Calculated properties

body-centered cubic K
functional: LDA
near-Fermi-level density of states (DOS, window half-width ≈ 0.2 eV): 0.728 states/eV per atom
average Fermi velocity: 8.272 10⁵ m/s
arithmetic mean of the Voigt and Reuss shear moduli: 1.39 GPa
E$_{VRH}$: 3.75 GPa
C11: 4.72 GPa
C12: 3.98 GPa
experiment: shear modulus 1.3 GPa (bcc), Young's modulus 3.52 GPa, C11 4.16 GPa (6 K), C12 3.14 GPa (cubic, single crystal, 295 K)

monoclinic Al$_{2}$Zr$_{6}$CO [C2/m], +1.2% biaxial strain in the (001) plane
functional: PBEsol
near-Fermi-level density of states (DOS, window half-width ≈ 0.2 eV): 0.636 states/eV per atom
strain energy E$_{s}$: 3.917 meV/atom
avg. in-plane stress (+ = tension): 3.042 GPa

tetragonal Th$_{3}$Ge$_{2}$ [P4/mbm], -2.25% biaxial strain in the (001) plane, other dimensions held
functional: r2SCAN
near-Fermi-level density of states (DOS, window half-width ≈ 0.2 eV): 0.796 states/eV per atom
strain energy E$_{s}$: 17.54 meV/atom
avg. in-plane stress (+ = tension): -5.013 GPa

Sn3Bi2 [Pn-3m], at 0.5 GPa
functional: LDA
remark: doubtful: the k-mesh, or the interpolation on it, may be too coarse
near-Fermi-level density of states (DOS, window half-width ≈ 0.2 eV): 0.312 states/eV per atom

cubic TiNbSnSrO$_{6}$ [F$\bar{4}$3m]
functional: r2SCAN+rVV10
near-Fermi-level density of states (DOS, window half-width ≈ 0.2 eV): 0.262 states/eV per atom

CuSe [P63/mmc], started as NiAs type
functional: PBE+D4
near-Fermi-level density of states (DOS, window half-width ≈ 0.2 eV): 0.644 states/eV per atom
average Fermi velocity: 5.367 10⁵ m/s

rhombohedral MoNaO$_{2}$ [R$\bar{3}$m], +1.5% biaxial strain in the (11-20) plane
functional: PBE
near-Fermi-level density of states (DOS, window half-width ≈ 0.2 eV): 0.270 states/eV per atom
average Fermi velocity: 6.185 10⁵ m/s

delta-WN [P$\bar{6}$m2]
functional: vdW-DF-cx
near-Fermi-level density of states (DOS, window half-width ≈ 0.2 eV): 0.514 states/eV per atom
average Fermi velocity: 7.034 10⁵ m/s